HgO (No. 154); MS1; calculated largest energy gap near the Fermi level 1.660 eV; calculated energy gap between occupied and unoccupied states 1.660 eV; vs experimental value: HgO (montroydite, Pnma): band gap 1.9 eV
LiMgInO3 (No. 44); HSE06 hybrid DFT; calculated largest energy gap near the Fermi level 4.183 eV; calculated energy gap between occupied and unoccupied states 4.183 eV
Cs2IrOCl5 (Cmcm); DFT (PBEsol); calculated largest energy gap near the Fermi level 0.800 eV; calculated energy gap between occupied and unoccupied states 0.800 eV
PtS (No. 131), Al_Pt defect, 1/16 substitution; r2SCAN meta-GGA; calculated largest energy gap near the Fermi level 0.284 eV; calculated energy gap between occupied and unoccupied states 0.000 eV; vs experimental value: undoped PtS (P42/mmc): optical gap 0.8 eV (300 K, direct)
SrLa2O4 (Cmcm); r2SCAN meta-GGA; calculated largest energy gap near the Fermi level 3.112 eV; calculated energy gap between occupied and unoccupied states 3.112 eV
ordered Rb0.8K0.2F (No. 87), Cs_Rb defect, 1/12 substitution; HSE06 hybrid DFT; calculated largest energy gap near the Fermi level 7.591 eV; calculated energy gap between occupied and unoccupied states 7.591 eV
Li2PbGeS3Se (No. 8); HSE06 hybrid DFT; calculated largest energy gap near the Fermi level 2.776 eV; calculated energy gap between occupied and unoccupied states 2.776 eV
ICl (No. 8), neutral V_I defect (next to 1 Cl and 1 I), calculated in a cell of 32 atoms; HISS; calculated largest energy gap near the Fermi level 2.721 eV; total spin moment per cell 1 Bohr magnetons; largest local magnetic moment (spin contribution) 0.171 Bohr magnetons
rhombohedral KNbO3; DFT (PBEsol); calculated largest energy gap near the Fermi level 2.165 eV; calculated energy gap between occupied and unoccupied states 2.165 eV
Ga4PAsSb2 (Cm), Se substituting for P (site 1 of 2), 1 in 4; HSE06 hybrid DFT; calculated largest energy gap near the Fermi level 0.734 eV; calculated energy gap between occupied and unoccupied states 0.000 eV
GaAl4P4Sb (Cm), neutral P vacancy (site 1 of 4), 30-atom cell; HLE16; calculated largest energy gap near the Fermi level 0.233 eV; calculated energy gap between occupied and unoccupied states 0.000 eV
NaPbIrH6 (No. 216), Bi_Pb defect, 1/4 substitution; AM05; calculated largest energy gap near the Fermi level 1.884 eV; calculated energy gap between occupied and unoccupied states 0.000 eV
GaPSSe3 (No. 1), neutral S_Se defect (site 1 of 3), calculated in a cell of 36 atoms; r2SCAN+D4; calculated largest energy gap near the Fermi level 2.119 eV; calculated energy gap between occupied and unoccupied states 2.119 eV
InGa3Al4P8 (R3m), neutral Ga-on-Al antisite (site 1 of 4), 48-atom cell; HSE06 hybrid DFT; calculated largest energy gap near the Fermi level 1.881 eV; calculated energy gap between occupied and unoccupied states 1.881 eV
ordered Ga0.4Al0.6As0.8Sb0.2 (No. 44); DD-RSH-CAM; calculated largest energy gap near the Fermi level 1.545 eV; calculated energy gap between occupied and unoccupied states 1.545 eV
CaSnO3 (No. 14), S_O defect (next to 1 Sn), 1/24 substitution; HSE06 hybrid DFT; calculated largest energy gap near the Fermi level 3.431 eV; calculated energy gap between occupied and unoccupied states 3.431 eV; vs experimental value: undoped CaSnO3 (Pnma): band gap 4.4 eV (powder, diffuse reflectance)
CaZn3F8 (Cm), neutral F vacancy (site 5 of 8), 36-atom cell; DFT-LDA; calculated largest energy gap near the Fermi level 3.427 eV; calculated energy gap between occupied and unoccupied states 0.000 eV
ScAl3N4 (Amm2), As substituting for N (next to 4 Al), 1 in 32; GAM; calculated largest energy gap near the Fermi level 2.261 eV; calculated energy gap between occupied and unoccupied states 2.261 eV
ScTl2BiSe4 (No. 10), neutral Bi_Tl defect (site 1 of 2), calculated in a cell of 32 atoms; r2SCAN meta-GGA; calculated largest energy gap near the Fermi level 0.215 eV; calculated energy gap between occupied and unoccupied states 0.140 eV
Mg2CdZnSe4 (Cm), neutral Se vacancy (next to 1 Cd, 2 Mg and 1 Zn), 32-atom cell; evGW0@r2SCAN; calculated largest energy gap near the Fermi level 2.510 eV; calculated energy gap between occupied and unoccupied states 2.510 eV
Zn3Se2Te (P63mc); TPSS; calculated largest energy gap near the Fermi level 0.703 eV; calculated energy gap between occupied and unoccupied states 0.703 eV
ordered In0.2Ga0.8As (No. 119); HSE06 hybrid DFT; calculated largest energy gap near the Fermi level 0.962 eV; calculated energy gap between occupied and unoccupied states 0.962 eV; vs experimental value: In0.2Ga0.8As (alloy, F-43m): band gap 1.13 eV (film, 300 K, direct, epitaxial single crystal on (100) GaAs, n = 1e17 to 1e18 cm-3, electroreflectance)
Cu2GaAlSe4 (I-42m); CAM-B3LYP; calculated largest energy gap near the Fermi level 3.977 eV; calculated energy gap between occupied and unoccupied states 3.977 eV; vs experimental value: CuAl0.5Ga0.5Se2 (alloy): band gap 2.21 eV (single crystal, 10 K, from A exciton series, wavelength-modulated reflectivity)
Ba3Ru2NiO9 (No. 164), neutral Ni_Ru defect, calculated in a cell of 30 atoms; PBEsol0 (remark: not the ground state; doubtful); calculated largest energy gap near the Fermi level 0.725 eV; calculated energy gap between occupied and unoccupied states 0.000 eV; total spin moment per cell 8 Bohr magnetons; largest local magnetic moment (spin contribution) 2.016 Bohr magnetons
Mg3InAlN4 (Cc), neutral N vacancy (next to 1 Al, 1 In and 4 Mg), 36-atom cell; HSE06 hybrid DFT; calculated largest energy gap near the Fermi level 2.385 eV; calculated energy gap between occupied and unoccupied states 0.000 eV
SrTl2O2 (No. 166), In_Tl defect, 1/14 substitution; r2SCAN+D3(BJ); calculated largest energy gap near the Fermi level 1.416 eV; calculated energy gap between occupied and unoccupied states 1.416 eV
ordered Mg1.5Zn0.5SnO3 (No. 6); GW (G₀W₀@PBE); calculated largest energy gap near the Fermi level 2.831 eV; calculated energy gap between occupied and unoccupied states 2.831 eV
chalcopyrite CuGaSe2, Ta_Cu defect, 1/8 substitution; HSE06 hybrid DFT; calculated largest energy gap near the Fermi level 0.819 eV; calculated energy gap between occupied and unoccupied states 0.000 eV; total spin moment per cell 0.000 Bohr magnetons; largest local magnetic moment (spin contribution) 0.000 Bohr magnetons; vs experimental value: undoped CuGaSe2 (I-42d): band gap 1.6 eV
ordered Zr0.5Ti0.5GeO4 (No. 3), Pd_Ge defect (site 1 of 2), 1/4 substitution; HSE06 hybrid DFT; calculated largest energy gap near the Fermi level 3.409 eV; calculated energy gap between occupied and unoccupied states 3.409 eV
rhombohedral BiFeO3 (R3c), P substituting for Bi, 1 in 8; mBEEF; calculated largest energy gap near the Fermi level 1.701 eV; calculated energy gap between occupied and unoccupied states 1.701 eV
Cs3SnPSe7 (No. 2), neutral V_Cs defect (9-fold site), calculated in a cell of 24 atoms; DFT-LDA; calculated largest energy gap near the Fermi level 1.210 eV; calculated energy gap between occupied and unoccupied states 0.039 eV; vs experimental value: undoped Cs3SnPSe7 (triclinic, P-1): band gap 2.09 eV
In3P2As (No. 115), Sn_In defect (site 2 of 3), 1/24 substitution; HSE06 hybrid DFT; calculated largest energy gap near the Fermi level 0.773 eV; calculated energy gap between occupied and unoccupied states 0.000 eV